Simulation summary

crystal & symmetry & case & experiment & functional & result \\
\hline
TiS2 & P42/nmc & - & TiS2 (C2/m): volume = 39.12 Å³/atom (diffraction) & rVV10 & average volume per atom 24.5 Å^3/atom \\
HfPd8 & I4/mmm, tetragonal & - & - & MACE-MPA-0 (machine-learned potential) & lowest q = 0 optical phonon frequency ν_opt (minus sign if imaginary) 98.51 1/cm \\
C6H18AlCl3N2 & Pnma, orthorhombic & uniaxial [100] strain of +2%, laterally clamped & - & HSE06+D3 & conduction-band effective mass 1.12 m0 \\
Mg2AgAu3Cu10 & Cm, monoclinic & - & - & r2SCAN meta-GGA & density 10.11 g cm⁻³; average distance from each atom to its closest neighbor 2.524 Å; lattice constant a 10.57 Å; b 8.104 Å; lattice parameter c 5.504 Å; conventional unit-cell parameter β 105.6 degrees \\